First-principles data

1. Ge2MgTe5Zn [P3m1]: r2SCAN+rVV10 heat of formation -0.23 eV/atom
2. Bi4KSb8Sn2Ti12 [Pmm2]: r2SCAN+rVV10 bulk modulus 46 GPa
3. Mn2AlSiAs4 [I-4]: r2SCAN heat of formation -0.29 eV/atom
4. Fe2Co2Al7 intermetallic [C2/m]: r2SCAN highest magnetic moment on any atom 2.00 μB, magnetization 0.40 T, spin polarization ratio at the Fermi energy (absolute value) 22 %, ferromagnetic stabilization energy relative to the lowest competing magnetic order 18 meV per magnetic atom
5. Cs2LiAlAs2 (cesium lithium aluminum arsenide) [Cmce], (010) facet: band alignment in G0W0 (on r2SCAN's bands) G0W0 ionization potential 2.24 eV, EA (G0W0, most stable surface) -0.15 eV
6. Sm4RhSn4 [C2/m], neutral Sn vacancy, Sn-rich: r2SCAN E_form 2.42 eV
7. Hf4ZrNi15 intermetallic [P4/mmm]: r2SCAN density 11.06 g/cm^3, signed distance to the hull of all other phases (positive above) 37 meV/atom, atomization energy per atom 5.50 eV/atom, DOS at E_F 0.17 per eV per atom
8. K15In7Ir8O30 (potassium indium iridium oxide) [Cm]: r2SCAN average volume per atom 13.8 A^3/atom
9. F2GeO [Pnma]: a fit to the RPA's screening (on r2SCAN's bands) screening wavenumber 1.45 Å⁻¹
10. MgO12P4V [C2/c]: r2SCAN+U (remark: the magnetic order is undecided) net magnetization 0.17 μB/atom
11. La4Mn3O12 [P21/c]: r2SCAN average volume per atom 11.9 A^3/atom
12. Cu7BeGe [Cm]: r2SCAN heat of formation 0.02 eV/atom
13. LiMg7B16 (lithium magnesium boride) [P6/mmm]: r2SCAN, at 300 K with vibrations mean atomic volume at room temperature (r²SCAN, lattice vibrations included) 9.64 A^3/atom
14. infinite-layer SrFeO2 [P4/mmm]: r2SCAN+U average volume per atom 13.9 A^3/atom [measured: volume = 13.84 Å³/atom (diffraction)]
15. WOs3Ir3 intermetallic [P63/m], (0001) facet: r2SCAN E_surf 3.03 J m⁻²
16. Cs2Sc5S6 [R-3m]: r2SCAN+rVV10 density 3.74 g/cm^3, signed distance to the hull of all other phases (positive above) 73 meV/atom, atomization energy per atom 5.06 eV/atom